DFT results

Compound & Space group & System & Theory & Remark & V/N [Å³/atom] & lab value \\
\hline
GaAl3As4 & R3m & - & DFT (LDA) & - & 22.4 & - \\
orthorhombic C3 Ge1 Pb4 & Amm2 & biaxially strained by -2% in the (010) plane & DFT-PBEsol & - & 20.9 & - \\
tetragonal Pd1 Se1 & P4$_2$/m & biaxially strained by -1.5% in the (001) plane & PET-OMAD-S (machine-learned potential) & - & 19.2 & unstrained Pd1 Se1 (P42/mbc): volume 19.50 Å³/atom (153 K, diffraction) \\
monoclinic Co1 Pd1 Te4 & P2/m & biaxially strained by -0.8% in the (001) plane & PET-OMat-S (machine-learned potential) & - & 24.1 & - \\
orthorhombic Cs1 O1 & Immm & at 2 GPa & PET-MAD-S 1.6 (machine-learned potential) & - & 24.6 & Cs1 O1 (Immm) at ambient pressure: volume 26.11 Å³/atom (diffraction) \\
tetragonal ordered Hf$_{0.5}$Zr$_{0.5}$GeO$_4$ & I$\bar{4}$m2 & - & DFT-PBE & - & 11.9 & - \\
monoclinic Cd2 Hg3 S3 Te3 Zn1 & Cm & biaxially strained by -1% in the (001) plane & PET-OMat-S (machine-learned potential) & - & 30.0 & - \\
monoclinic Pb3 Sn1 & C2/m & - & PET-OMAD-S (machine-learned potential) & doubtful & 29.1 & - \\
orthorhombic Hf1 S8 Ti2 V1 & Pmmm & biaxially strained by +1% in the (100) plane & SevenNet-0 (machine-learned potential) & - & 20.4 & - \\
B20 CoGe & P213 & - & DFT-PBE & - & 12.5 & - \\
Bh CoPt & P$\bar{6}$m2 & at 4 GPa & PET-OMat-S (machine-learned potential) & - & 13.3 & CoPt (P4/mmm) at ambient pressure: volume 13.34 Å³/atom (diffraction) \\
tetragonal Ag1 Al3 & I4/mmm & - & DFT-PBE & - & 17.0 & - \\
monoclinic Al1 Ga1 Se3 & C2/m & at 2 GPa & PET-MAD-S 1.6 (machine-learned potential) & - & 21.8 & - \\
orthorhombic Au1 F4 Sb1 & Cmmm & - & optB88-vdW & - & 18.6 & - \\
rutile VO$_2$ & P4$_2$/mnm & -2% uniaxial deformation along [001] & PET-OMat-S (machine-learned potential) & doubtful: it relaxed to a cell whose proportions differ from the given one's by over 8% & 10.2 & unstrained VO2 (P42/mnm): volume 9.77 Å³/atom (diffraction) \\
Ga5AlAs6 & C222 & +1% biaxial strain in the (001) plane & DFT-PBE & - & 24.2 & - \\
Cu4In3AlO8 & C2/m & +0.75% biaxial strain in the (001) plane & DFT-PBEsol & - & 12.8 & - \\
rhombohedral ordered Ta$_{0.2}$Nb$_{0.8}$C & R$\bar{3}$m & - & PET-OMAD-S (machine-learned potential) & - & 11.0 & - \\
cubic Nb3 Rh1 & Pm$\bar{3}$n & +3% uniaxial deformation along [110] & PET-OMAD-S (machine-learned potential) & - & 16.8 & unstrained Nb3 Rh1 (Pm-3n): volume 16.73 Å³/atom (diffraction) \\
PdCo3Si4 & R3 & - & DFT-PBE & - & 11.7 & - \\
monoclinic K2 Se5 Sn2 & C2/c & - & PET-OMat-S (machine-learned potential) & - & 31.9 & - \\
orthorhombic Mg3 Mn4 O7 & Immm & - & rigid-ion Morse (force field) & - & 10.3 & - \\
rhombohedral Sb2 Te3 & R$\bar{3}$m & - & vdW-DF-cx & - & 32.7 & volume 31.24 Å³/atom (diffraction) \\
orthorhombic B7 In1 N4 P4 & Pmm2 & - & GFN1-xTB (tight binding) & - & 12.5 & - \\